DFT results

r2SCAN+rVV10 predicts that C22H30N4O12Zn3 (P-1) has a computed least direct gap of 2.56 eV.

HSE predicts that CdHf(PO4)2 (C2/m) has a computed least direct gap of 5.85 eV, a computed band gap with spin-orbit coupling of 5.62 eV and a computed least direct gap with spin-orbit coupling of 5.85 eV.

HSE gives TlSrSBr (R3m) a computed least direct gap of 3.41 eV, a computed band gap with spin-orbit coupling of 3.26 eV and a computed least direct gap with spin-orbit coupling of 3.27 eV.

HSE predicts that Cs2HfCl2F4 (C2/m) has a computed least direct gap of 7.37 eV, a computed band gap with spin-orbit coupling of 7.24 eV and a computed least direct gap with spin-orbit coupling of 7.27 eV.

r2SCAN+U+rVV10 predicts that CoMoSeO6 (P21212) has a computed least direct gap of 3.28 eV.

HSE gives C16H10N2O3 (P-1) a computed least direct gap of 4.01 eV and a computed band gap with spin-orbit coupling of 4.02 eV.

HSE gives ammonium chloride (NH4Cl) (P63mc) a computed least direct gap of 6.52 eV and a computed band gap with spin-orbit coupling of 6.42 eV.

HSE gives K2Zn3Cl8 (C2/m) a computed least direct gap of 5.71 eV and a computed band gap with spin-orbit coupling of 5.68 eV.

r2SCAN+rVV10 predicts that CsPuCl6 (P-31c) has a computed least direct gap of 1.22 eV and a computed band gap with spin-orbit coupling of 1.24 eV.

HSE gives RbAuNpS3 (Cmcm) a computed least direct gap of 1.97 eV.

HSE predicts that Cs3Rb(SeO3)2 (P-3m1) has a computed least direct gap of 5.64 eV and a computed band gap with spin-orbit coupling of 5.54 eV.

HSE gives CaLaFeSnO6 (Pc) a computed least direct gap of 3.81 eV and a computed band gap with spin-orbit coupling of 3.78 eV.

HSE predicts that HgCd2S3 (Cmc21) has a computed least direct gap of 1.61 eV, a computed band gap with spin-orbit coupling of 1.60 eV and a computed least direct gap with spin-orbit coupling of 1.60 eV.

HSE gives AlUTiO6 (P-31c) a computed least direct gap of 3.65 eV.

HSE predicts that RbLu(SeO4)2 (P-3) has a computed least direct gap of 6.12 eV and a computed band gap with spin-orbit coupling of 6.05 eV.

r2SCAN+U+rVV10 gives ScCrBr6 (P-31c) a computed least direct gap of 2.38 eV.

HSE predicts that Cs2HPO4·2H2O (P21/c) has a computed least direct gap of 6.55 eV and a computed band gap with spin-orbit coupling of 6.54 eV.

HSE gives Na3Y2CrO6 (C2/m) a computed least direct gap of 4.83 eV.

r2SCAN+rVV10 predicts that SrBSe3 (P21/c) has a computed least direct gap of 1.46 eV.

HSE predicts that monoclinic gadolinium oxide (C2/m) has a computed least direct gap of 5.29 eV. When it is measured, the optical gap is 5.1 eV (roughly, at an unstated temperature, by electron energy-loss spectroscopy, on a thinned polycrystal).

HSE predicts that Sr3Al2TiO8 (P-3m1) has a computed least direct gap of 4.16 eV and a computed band gap with spin-orbit coupling of 4.02 eV.

HSE gives SrYbPBr (R3m) a computed least direct gap of 1.35 eV, a computed band gap with spin-orbit coupling of 0.75 eV and a computed least direct gap with spin-orbit coupling of 0.81 eV.

HSE gives gamma-manganese sulfide (P63mc) a computed least direct gap of 3.99 eV.

r2SCAN+rVV10 predicts that CaLaO2I (P21/m) has a computed least direct gap of 4.43 eV and a computed band gap with spin-orbit coupling of 4.24 eV.